First-principles data

Compound	Symmetry	Case	Functional	Remark	Result	measured
Sc3RuGa2Al3	P-62m	(10-10) surface, 22.9 Å film	DFT (r2SCAN)	-	work function 3.64 eV	-
trigonal Pt2Ta2ZrSe10	No. 156	V_Pt[0] defect (site 1 of 2), periodic cell with 45 atoms	HSE06+D3(BJ)	-	density of states within about 0.4 eV of the Fermi level 0.264 states/eV per atom	-
triclinic CoCuCl3Br	No. 1	-	DFT (PBEsol)	doubtful	lattice constant a 5.525 Å; lattice constant b 5.585 Å	-
monoclinic AlGaMgO4	No. 8	Zn_Al defect (6-fold site), sublattice concentration 1/8	r²SCAN+rVV10	-	substitution energy 6.10 eV	-
rhombohedral SnPbSe2	No. 160	2D sheet, 4-layer	rVV10	-	computed band gap 0.00 eV	-
murdochite-type MnMg6O8	-	Na_Mg defect, 16.7% Na doping	hybrid DFT (HSE06)	-	computed widest gap near the Fermi level 3.202 eV; computed gap between filled and empty levels 0.276 eV; net spin moment of the cell 2 μB; largest spin moment on one atom 2.824 μB	-
monoclinic Ga2Sr3P4	No. 15	Ge_Ga defect, sublattice concentration 1/8	optB88-vdW	doubtful: it includes the strain energy of another functional's geometry	substitution energy 1.28 eV	-
tetragonal Al2SiSe	No. 122	-	DFT (PBEsol)	-	energy of formation -0.26 eV per atom	-
orthorhombic SnTi3Zr4O16	No. 25	-	DFT (PBEsol)	-	volume 11.8 Å³ per atom	-
orthorhombic Al3Ni2Co6Rh	No. 69	-	DFT (r2SCAN)	-	lattice constant a 4.902 Å; lattice constant b 7.821 Å; lattice constant c 14.72 Å	-
RuCo2NiPtAl5	Amm2	-	SOGGA	doubtful: it includes the strain energy of another functional's geometry	energy of mixing from RuCo2Ni2Al5 and RuCo2Pt2Al5 in the Amm2 structure 10.01 meV/atom	-
cubic AlNiRuNb (110) surface	No. 216	d_slab = 6.4 Å	HISS	-	work function 4.37 eV	-
monoclinic In3YLa2Te6 (010) surface	No. 12	d_slab = 20.0 Å	DFT (r2SCAN)	-	electron affinity 3.03 eV	-
Ni2Cu7	P-62m	neutral Cu-on-Ni antisite, 27-atom cell, Ni-rich	hybrid DFT (HSE06)	doubtful: it includes the strain energy of another functional's geometry	defect formation energy -0.44 eV	-
tetragonal Ca11Sr	No. 123	V_Ca[0] defect (site 2 of 5), periodic cell with 24 atoms	DFT (PBEsol)	-	density of states within about 0.4 eV of the Fermi level 1.244 states/eV per atom	-
LaZnAl	Pnma	(010) surface, 9.3 Å film	HISS	-	computed band gap 0.00 eV	-
triclinic Sc6As2P3S	No. 2	Y_Sc defect (next to 1 As, 3 P and 2 S), sublattice concentration 1/18	HSEsol	-	density of states within about 0.4 eV of the Fermi level 0.159 states/eV per atom	-
hexagonal Bi2Si3O9	No. 176	Ag_Bi defect, sublattice concentration 1/4	PBEsol+SOC	-	net spin moment of the cell 1.991 μB; largest spin moment on one atom 0.634 μB; largest orbital moment on one atom, in size 0.134 μB	-
trigonal Nb2ZrCN2	No. 164	Pb_Zr defect, sublattice concentration 1/4	DFT (LDA)	-	density of states within about 0.4 eV of the Fermi level 0.353 states/eV per atom	-
tetragonal IrRu2Si3 (110) surface	No. 123	d_slab = 4.2 Å	DFT (r2SCAN)	-	work function 4.98 eV	-
Hf3Te2	I4/mmm	-	r²SCAN+D3(BJ)	-	lattice constant a 3.682 Å; lattice constant c 18.21 Å	a = 3.684, c = 17.901 Å (cell quoted from ICSD entry 75936)
HfTiPd2Cu2Al2	P-4m2	-	DFT (r2SCAN)	-	lattice constant a 4.379 Å; lattice constant c 6.201 Å; density 8.661 g/cm³; mean distance to the nearest neighbour 2.660 Å; mean distance from Hf to its 14 nearest neighbours 2.884 Å	-
tetragonal CuRh3	No. 139	-	HSE03	-	density of states within about 0.2 eV of the Fermi level 0.984 states/eV per atom	-
monoclinic CuGe2As3 (010) surface	No. 9	d_slab = 11.9 Å	HSEsol	-	surface energy 0.77 J/m²	-